When AgRuF6 (space group R-3) is calculated with DFT-PBE, the mean atomic volume is 17.1 Å3/atom.
When GeTe (Fm-3m) is measured, the volume is 26.81 Å³/atom (diffraction). When GeTe (space group Pnma) is calculated with r²SCAN+D4, the mean atomic volume is 28.1 Å3/atom.
When Ca(O2)2 (space group I4/mmm) is calculated with DFT-r2SCAN, the mean atomic volume is 12.9 Å3/atom.
In the lab, Na2ZrSe3 (C2/m) shows a volume of 23.81 Å³/atom (diffraction). We ran DFT-PBE on Na2ZrSe3 (space group C2/m) and found that its mean atomic volume is 24.5 Å3/atom.